{"compound": "PbBiO2F", "space_group": "P21/m", "method": "r2SCANh", "computed minimum direct band gap [eV]": 3.485}
{"compound": "cubic magnesium hexafluorozirconate", "space_group": "#225", "method": "WC", "computed minimum direct band gap [eV]": 6.919}
{"compound": "monoclinic Br1 C1 I1 N2 Sr2", "space_group": "#8", "method": "HISS+SOC", "computed minimum direct band gap [eV]": 5.626}
{"compound": "orthorhombic Br3 Cs1 In1", "space_group": "#44", "system": "(001) biaxial strain, ε∥ = -4.5%, ε⊥ = 0", "method": "HSE", "computed minimum direct band gap [eV]": 3.535}
{"compound": "Cd2SeTe", "space_group": "P-4m2", "system": "-1.5% uniaxial strain along [001]", "method": "r²SCAN", "computed minimum direct band gap [eV]": 0.947}
{"compound": "orthorhombic barium metaniobate", "space_group": "#55", "method": "HSE", "computed minimum direct band gap [eV]": 4.720, "experiment": "BaNb2O6 (C2221): band gap 3.77 eV (powder, diffuse reflectance)"}
{"compound": "trigonal Mg3 O8 Zn5", "space_group": "#156", "method": "evGW0@PBEsol", "computed minimum direct band gap [eV]": 3.318}
{"compound": "tetragonal Cu2 O2 Sr1", "space_group": "#141", "system": "ε_[001] = -2%, uniaxial", "method": "HSE", "computed minimum direct band gap [eV]": 3.214, "experiment": "Cu2 O2 Sr1 (I41/amd): band gap 3.2 eV (p-type)"}
{"compound": "AlGeO3", "space_group": "P-31m", "system": "at 5 GPa", "method": "HSE", "computed minimum direct band gap [eV]": 5.444}
{"compound": "orthorhombic F4 La1 Lu3 S4", "space_group": "#44", "method": "LDA", "computed minimum direct band gap [eV]": 2.037}
{"compound": "hexagonal As1 Ba2 Bi1 Li2", "space_group": "#187", "method": "LDA", "computed minimum direct band gap [eV]": 0.612}
{"compound": "rhombohedral Ge1 In1 Sb1 Te4", "space_group": "#160", "system": "(0001) biaxial strain, ε = -2%", "method": "HSEsol+SOC", "remark": "doubtful: the gap is so narrow that the bands may be crossed or inverted", "computed minimum direct band gap [eV]": 0.461}
{"compound": "Li3NbO4", "space_group": "I4/mmm", "system": "at 3 GPa", "method": "HSE", "computed minimum direct band gap [eV]": 2.718}
{"compound": "Pb2HfOS3", "space_group": "Immm", "system": "on the lattice of Ba2HfOS3", "method": "HSE", "computed minimum direct band gap [eV]": 2.019}
{"compound": "tetragonal indium vanadate", "space_group": "#88", "system": "cell parameters taken from ScVO₄", "method": "HSE", "computed minimum direct band gap [eV]": 3.416}
{"compound": "orthorhombic Al2 Ga3 Sb5", "space_group": "#44", "method": "r²SCAN", "computed minimum direct band gap [eV]": 0.964, "experiment": "Al0.4Ga0.6Sb (alloy, F-43m): band gap 1.16 eV (300 K, cast ingot, p-type 8.6e17 to 2.8e18 cm-3, optical)"}
{"compound": "monoclinic Pb5 Sr1 Te6", "space_group": "#12", "system": "at p = 1.5 GPa", "method": "RS-DDH", "computed minimum direct band gap [eV]": 1.332}
{"compound": "LiZrNO", "space_group": "Pmmn", "method": "HSE", "computed minimum direct band gap [eV]": 2.872}
{"compound": "orthorhombic selenium dioxide", "space_group": "#41", "method": "evGW0@r2SCAN", "computed minimum direct band gap [eV]": 4.324}
{"compound": "trigonal S1 Se2 Sr3", "space_group": "#164", "system": "ε_[1-100] = +1%, uniaxial", "method": "GGA-PBEsol", "computed minimum direct band gap [eV]": 2.601}
{"compound": "triclinic O12 Sc5 W1 Y1", "space_group": "#1", "system": "(001) biaxial strain, ε = +2%", "method": "HSE", "computed minimum direct band gap [eV]": 4.748}
{"compound": "orthorhombic Br1 F3 Sn2", "space_group": "#63", "method": "r2SCANh", "computed minimum direct band gap [eV]": 3.487}
{"compound": "hexagonal gallium phosphide", "method": "sX-LDA", "computed minimum direct band gap [eV]": 1.796, "experiment": "GaP (wurtzite, P63mc): band gap 2.13 eV (nanostructure, 4 K)"}
{"compound": "orthorhombic Cl4 Cs1 K1 Pd1", "space_group": "#47", "system": "(001) biaxial strain, ε = +3%", "method": "BEEF-vdW", "computed minimum direct band gap [eV]": 1.482}